Simulation summary

Q: What does GGA-PBEsol give for ordered In0.875Ga0.125P0.625As0.375 [P3m1]?
A: The volume is 25.7 Å³/atom.

Q: What does GGA-PBEsol give for NpNi2Ge2 [P4/mmm] (+1% uniaxial strain along [001]) (remark: doubtful)?
A: The unit-cell edge length c is 9.906 Å, the crystal density is 10.72 g cm⁻³ and the shortest Ni nearest-neighbour distance is 2.331 Å.

Task: estimate the r²SCAN result for Ga2ZnMgBa [C2].
Answer: volume 23.7 Å³/atom

Task: estimate the HSE result for Mo2As3 [C2/m] (-0.8% biaxial strain in the (001) plane).
Answer: density of states within about 0.2 eV of the Fermi energy 0.256 states/eV per atom

Q: What does SevenNet-0 (machine-learned potential) give for Hf5C4N [R-3m]?
A: The bulk elastic modulus is 253 GPa.

Task: estimate the r²SCAN result for CuTi6Te2 [P-62m] (in the unit cell of Zr6CuTe2).
Answer: average nearest-neighbor distance 2.788 Å and d_avg (Ti site to first-shell neighbours) 3.132 Å

Q: What does GGA-PBEsol give for RuPd8 [I4/mmm]?
A: The bulk elastic modulus is 208 GPa.

Q: What does PET-OMat-S (machine-learned potential) give for Al3Ni2 [I4/mmm] (uniaxially strained by +1.2% along [100])?
A: The strain energy is 0.186 meV per atom and the uniaxial stress (tension positive) is 0.397 GPa.

Task: estimate the rev-vdW-DF2 result for PbC2O4 (lead(II) oxalate) [C2/c] (-0.8% isotropic strain within the (010) plane).
Answer: volume 13.2 Å³/atom

Q: What does r2SCAN+D3(BJ)-ATM give for LuSF [R-3m]?
A: The volume is 18.1 Å³/atom.
Experiment gives LuSF (R-3m) a volume of 18.72 Å³/atom (diffraction).

Q: What does GGA-PBEsol give for MnIrFe4Si2 [P-4m2] (remark: doubtful)?
A: The MCA energy (positive for easy-axis anisotropy) is -0.164 meV per atom and the uniaxial magnetocrystalline anisotropy constant Ku (positive for easy axis) is -2.332 MJ/m³.

Q: What does LDA give for NbIrCo [P63/mmc]?
A: The density of states within about 0.2 eV of the Fermi energy is 0.780 states/eV per atom.

Q: What does RPA@r2SCAN give for CuCo2Ta3 [P4/mmm]?
A: The enthalpy of formation is 0.02 eV atom⁻¹.

Q: What does PET-OMat-S+D3(BJ) (machine-learned potential) give for ZrP2O6H2 [P-3m1]?
A: The volume is 12.6 Å³/atom.
Measurements on it find a volume of 12.89 Å³/atom (diffraction).

Q: What does HSE06+D3 give for CI3F3Si [C2/m] (remark: doubtful)?
A: The mh* (harmonic average over directions) is 1.592 m_e.

Task: estimate the PBEsol+U result for NiMnSe2O8 [P-3m1] (remark: not the ground state).
Answer: maximum site-projected spin moment 4.725 μB

Task: estimate the GGA-PBEsol result for Sc2TiO5 [Cmcm] (+2.4% biaxial strain in the (001) plane).
Answer: strain energy 14.38 meV per atom and mean biaxial stress (tension positive) 7.736 GPa

Task: estimate the r²SCAN result for Fe3MnHf4 [P4/mmm] (at 4 GPa).
Answer: density of states within about 0.2 eV of the Fermi energy 0.397 states/eV per atom, spin polarisation near the Fermi level -46.11 % and maximum site-projected spin moment 0.653 μB

Q: What does RPA@r2SCAN give for TlCuO2 [P-4m2]?
A: The enthalpy of formation is -0.55 eV atom⁻¹.

Task: estimate the r2SCAN+D3(BJ) result for C5FeO5 [C2/c] (at 8 GPa).
Answer: volume 11.5 Å³/atom
When C5FeO5 (C2/c) at ambient pressure is measured, the volume is 16.01 Å³/atom (diffraction).

Q: What does MACE-MPA-0 (machine-learned potential) give for IrLa2CaO6 [R-3]?
A: The wavenumber of the lowest-lying optical phonon at the Brillouin zone centre (negative if imaginary) is 86.46 cm⁻¹.

Q: What does GGA-PBEsol give for ordered Ga0.6Al0.4As0.8Sb0.2 [Cm]?
A: The mh* (harmonic average over directions) is 0.123 m_e.

Q: What does OFR2 give for TaLi2O3 [Immm]?
A: The density of states within about 0.2 eV of the Fermi energy is 0.188 states/eV per atom.

Task: estimate the GGA-PBEsol result for In5La4O13 [Pbam].
Answer: volume 14.0 Å³/atom